Calculated properties

- BGe2P in No. 122: DFT-PBEsol V/N 17 Å3/atom
- MgCaAsO4F in No. 15, at p = 12 GPa: r2SCAN+D3(BJ)-ATM V/N 11 Å3/atom; vs experiment: MgCaAsO4F (C2/c) at ambient pressure: volume = 12.11 Å³/atom (diffraction)
- Sn2ZrS4Se2 in No. 156, at p = 2 GPa: rVV10 V/N 23 Å3/atom
- Ga2PdRuTi2 in No. 187, at p = 12 GPa: DFT (LDA) V/N 13 Å3/atom
- Cu6Tl2Se3S in No. 8: DFT (r2SCAN) V/N 19 Å3/atom
- Cd4ScZr3 in No. 107: r2SCAN+SOC V/N 22 Å3/atom
- AlMo3Zr2 in No. 166: r2SCAN+SOC V/N 18 Å3/atom
- SrPdCl6 in R-3m: DFT (r2SCAN) V/N 28 Å3/atom
- ordered Sn0.4Si0.1Ge0.5 in No. 44, (010) biaxial strain, ε = -1%: MACE-MPA-0 (machine-learned potential) V/N 27 Å3/atom
- ZnNiPtTi in No. 119, [100] axis strained uniaxially by -2.25%: DFT (LDA) V/N 13 Å3/atom
- NiSc2As in No. 38, (001) biaxial strain, ε = -3%: SCAN+rVV10 V/N 17 Å3/atom
- calcium thioaluminate (CaAl2S4) in No. 66: PET-OMAD-S (machine-learned potential) V/N 21 Å3/atom